{"compound": "Heusler MnCo₂Si", "system": "Ag at the Si position, 1 of 8 replaced", "method": "r2SCAN meta-GGA", "unit-cell edge length a [angstrom]": 5.613, "mean distance between the dopant and its 8 nearest neighbours [angstrom]": 2.549, "ΔV_atom/V_atom [%]": 1.497}
{"compound": "Ga₈AsSb₇", "space_group": "#3", "system": "neutral antisite As on the Ga sublattice (site 2 of 4), 32-atom supercell, elemental reference states", "method": "r2SCAN meta-GGA", "energy of formation [eV]": 1.74}
{"compound": "CsCl-type VRu", "system": "(110)-oriented surface, 12.6 Å thick layer", "method": "r2SCAN meta-GGA", "E_surf [J/m²]": 2.46}
{"compound": "Zr₂V₃W", "space_group": "#166", "method": "HSE06 hybrid DFT", "compression modulus [GPa]": 175}
{"compound": "double perovskite La₂NiTiO₆", "system": "(010)-oriented surface, 8.3 Å thick layer", "method": "r²SCAN+rVV10", "E_surf [J/m²]": 1.50}
{"compound": "LaIn₂ScO₆", "space_group": "#1", "method": "SevenNet-l3i5 (machine-learned potential)", "volume per atom [A^3/atom]": 14.4}
{"compound": "ScHfTe₄", "space_group": "#10", "system": "atomically thin sheet, 1 monolayer", "method": "rMS-RPBEl", "vacuum work function [eV]": 5.48}
{"compound": "Zr₂PS₂", "space_group": "#166", "system": "C at the S position, 1 of 14 replaced", "method": "r²SCAN+SOC", "DOS near E_F (about ±0.4 eV) [states/eV per atom]": 0.259}
{"compound": "Mn₂PtNi₉", "space_group": "#65", "system": "neutral N interstitial defect, 24 atoms per supercell", "method": "DFT (PBEsol)", "DOS near E_F (about ±0.4 eV) [states/eV per atom]": 1.281, "spin polarization P close to the Fermi level [%]": -11.18, "total spin moment per cell [Bohr magnetons]": 19.95, "maximum site-projected spin moment [Bohr magnetons]": 3.072}
{"compound": "Sr₃MgP", "space_group": "#221", "system": "neutral Sr vacancy, 40 atoms per supercell", "method": "HISS", "DOS near E_F (about ±0.4 eV) [states/eV per atom]": 0.676}
{"compound": "In₃GaSb₄", "space_group": "#115", "system": "Ge at the Ga position, 1 of 4 replaced", "method": "HSE06 hybrid DFT", "calculated HOMO-LUMO gap [eV]": 0.000}
{"compound": "TiGeO₄", "space_group": "#119", "system": "(100)-oriented surface, 5.6 Å thick layer", "method": "DFT (PBEsol)", "E_surf [J/m²]": 0.77}
{"compound": "Hf₅S₈Se₂", "space_group": "#156", "system": "neutral Se vacancy (site 2 of 2), 45 atoms per supercell", "method": "r²SCAN+D3(BJ)", "avg. 1NN radial relaxation around the defect (+ outward, − inward) [angstrom]": 0.339, "largest displacement of a host atom [angstrom]": 0.359}
{"compound": "Ba₂LaFeO₆", "space_group": "#225", "method": "r2SCAN meta-GGA", "remark": "not the ground state; doubtful", "hole effective mass (harmonic mean over directions) [mₑ]": 1.757}
{"compound": "Ti₄GaSiC₂", "space_group": "#187", "system": "neutral antisite Ti on the Ga sublattice, 32-atom supercell, elemental reference states", "method": "revTPSS", "remark": "doubtful: it includes the strain energy of another functional's geometry", "energy of formation [eV]": 1.63}
{"compound": "Cs3Bi2Br9", "space_group": "P-3m1", "method": "HSE06 hybrid DFT", "calculated largest gap near E_F [eV]": 3.245, "calculated HOMO-LUMO gap [eV]": 3.245, "experimental value": "optical gap = 2.84 eV (spectroscopic ellipsometry)"}
{"compound": "TiSn₂S₆", "space_group": "#162", "system": "Sb at the Sn position, 25% Sb substitution", "method": "r²SCAN+rVV10", "DOS near E_F (about ±0.4 eV) [states/eV per atom]": 0.185}
{"compound": "ZrPd₂Al₅", "space_group": "#139", "system": "(100)-oriented surface, 6.1 Å thick layer", "method": "BEEF-vdW", "vacuum work function [eV]": 4.67}
{"compound": "Ta₃Al", "space_group": "#223", "system": "Zr at the Ta position, 1 of 24 replaced", "method": "r²SCAN+rVV10", "remark": "doubtful: it includes the strain energy of another functional's geometry", "substitution energy E_sub [eV]": 0.21}
{"compound": "Mn₂SCl₂", "space_group": "#12", "system": "neutral antisite S on the Mn sublattice, 30 atoms per supercell", "method": "r2SCAN meta-GGA", "calculated largest gap near E_F [eV]": 1.121, "calculated HOMO-LUMO gap [eV]": 0.130}
{"compound": "CsCo₂P₂", "space_group": "#139", "system": "(100)-oriented surface, 3.6 Å thick layer", "method": "DFT-LDA", "DOS near E_F (about ±0.2 eV) [states/eV per atom]": 1.115}
{"compound": "Co₃Ni₂O₈", "space_group": "#12", "method": "r2SCAN meta-GGA", "volume per atom [A^3/atom]": 9.2}
{"compound": "Hf₂Pt₂S₃Se₅", "space_group": "#8", "method": "PET-OMat-S+D3(BJ) (machine-learned potential)", "compression modulus [GPa]": 41}
{"compound": "Ca₂MnTaO₆", "space_group": "#11", "method": "r2SCAN meta-GGA", "unit-cell edge length a [angstrom]": 5.459, "unit-cell parameter b [angstrom]": 7.640, "c [angstrom]": 5.678, "theoretical density [g/cm3]": 5.792, "mean NN distance [angstrom]": 2.038, "β angle of the conventional unit cell [°]": 93.90, "experimental value": "CaMn0.5Ta0.5O3 (alloy, orthorhombic perovskite, Pnma): density = 5.811 g/cm³ (X-ray density)"}